DFT results

BaSr2CrF8 in P-1, (110) surface, 10.6 Å film / DFT (PBEsol) / net magnetic moment: 0.33 μB/atom
TlGeI₃ in Pnma / r2SCAN meta-GGA / computed smallest direct gap: 2.278 eV
Ag₂Au₅Mg in C2/m / vdW-DF / density of states within about 0.4 eV of the Fermi level: 0.268 states/eV per atom
PbSn₃Mn₂ in Fmm2 / DFT (PBEsol) / volume: 19.5 Å³/atom
pyrochlore Ru₂Ca₂O₇, Li_{Ca}, 1 in 8 / r2SCAN meta-GGA / density of states within about 0.4 eV of the Fermi level: 0.683 states/eV per atom
fluorite-type Al₂Au / r²SCAN+rVV10 (remark: doubtful) / density of states within about 0.4 eV of the Fermi level: 0.320 states/eV per atom
AuPt₈ in I4/mmm, V_{Pt}× (next to 2 Au and 10 Pt), 27-atom cell, Pt-rich / r2SCAN meta-GGA / formation energy: 0.60 eV
ScPo in P63/mmc, (11-20) surface, 4.0 Å film / r2SCAN meta-GGA / surface energy: 0.42 J/m2
AgIr₃Sr₂Ge₄ in C222, V_{Ir}× (4-fold site), 30-atom cell / MS-B86bl / density of states within about 0.4 eV of the Fermi level: 0.558 states/eV per atom
Ge₂Si₅C in Cm, (010) slab, 7.3 Å film / HSEsol / computed band gap: 0.82 eV
Ge₅Si₂C in Pm, As_{Ge} (site 3 of 5), 1 in 20 / HSE06 hybrid DFT (remark: doubtful: it includes the strain energy of another functional's geometry) / substitution energy: 0.55 eV
YInV2O8 in I-4m2, Nb substituting for V (site 2 of 2), 1 in 6 / r²SCAN+D3(BJ)-ATM / substitution energy: -0.11 eV
W2SeTe3 in P2/m / HSE06 hybrid DFT (remark: doubtful: it includes the strain energy of another functional's geometry) / formation energy: -0.23 eV/atom
Ni₃Co in P6̄m2, (112̄0) slab, 3.7 Å film / HSE06 hybrid DFT (remark: doubtful: the cells may be in different spin or electronic states, so their differences needn't come from the stated change) / work function: 4.23 eV
alpha-MoNiO₄ / r2SCAN meta-GGA / lattice constant a: 9.559 Å / lattice constant b: 8.747 Å / lattice constant c: 7.626 Å / β of the conventional cell: 114.0 °; vs observed: a = 9.592, b = 8.755, c = 7.655 Å (powder, X-ray diffraction, on the paper's own axes)
Al₄Ga₃As₇ in Imm2, V_{Al}× (site 2 of 2), 28-atom cell / DFT (PBEsol) (remark: doubtful) / net spin moment of the cell: 0.232 μB / largest spin moment on one atom: 0.044 μB
Ga₆PdPtBa₂ in R3̄m, (112̄0) slab, 9.8 Å film / WC (remark: doubtful: it includes the strain energy of another functional's geometry) / surface energy: 0.90 J/m2
AlAuZr in F4̄3m / N12 / longitudinal speed of sound in a polycrystal: 4.705 km/s / transverse speed of sound in a polycrystal: 2.398 km/s / elastic Debye temperature: 293.4 K
ZrHf₄CN₄ in I4mm, V_{C}×, 50-atom cell / DFT (PBEsol) / density of states within about 0.4 eV of the Fermi level: 0.281 states/eV per atom
ULi₄O₅ in I4/m, (110) slab, 4.7 Å film / HSE06 hybrid DFT / ionization energy: 6.21 eV
Ga₂ZnSr in Cmcm, (001) slab, 10.1 Å film / r²SCAN+D3(BJ) / density of states within about 0.2 eV of the Fermi level: 0.622 states/eV per atom
Sr₂SbBr in R3̄m, (112̄0) slab, 4.7 Å film / HSE06 hybrid DFT / computed smallest direct gap: 1.743 eV
La3SbO3 in P-1, Si substituting for Sb, 1 in 4 / DFT-LDA (remark: doubtful) / net spin moment of the cell: 0.002 μB / largest spin moment on one atom: 0.000 μB
Be₂LiNaP₂ in P3̄m1 / r2SCAN meta-GGA / bulk modulus: 56 GPa
WC-type MoN in P-6m2, Br substituting for N, 12.5% Br / PBEsol+DMFT / largest lasting moment of a d shell in the paramagnet: 0.121 μB / largest instantaneous moment of a d shell: 1.730 μB
LaYAsSb in R3m / DFT-LDA / density of states within about 0.4 eV of the Fermi level: 0.179 states/eV per atom
Zn₂Fe in Cmcm, (001) slab, 8.4 Å film / r2SCAN meta-GGA / net magnetic moment: 0.90 μB/atom
Sn₆S₂SeTe₃ in C2/m, (010) slab, 12.9 Å film / HISS / electron affinity: 3.72 eV
gamma-CuCl / r2SCAN meta-GGA / lattice constant a: 5.356 Å / density: 4.280 g/cm³ / mean distance to the nearest neighbour: 2.319 Å / mean distance from Cl to its 4 nearest neighbours: 2.319 Å; vs observed: a = 5.416 Å (sphalerite, 298 K), density = 4.136 g/cm³ (nantokite, 298 K)
2H-GaAs, Au_{Ga}, 1 in 18 / r2SCAN meta-GGA / lattice constant a: 3.989 Å / lattice constant c: 6.623 Å / mean distance from the doped site to its 4 nearest neighbours: 2.501 Å / change in volume per atom: 0.331 %
AlNiTi₂ in I4/mmm, V_{Al}×, 32-atom cell, from the pure elements / DFT (PBEsol) (remark: doubtful: it relaxed to a cell whose proportions differ from the given one's by over 8%) / formation energy: 3.40 eV
MoWTi₂Se₈ in Imm2, Cl_{Se} (site 3 of 4), 1 in 16 / optB88-vdW (remark: doubtful: it includes the strain energy of another functional's geometry) / substitution energy: -1.19 eV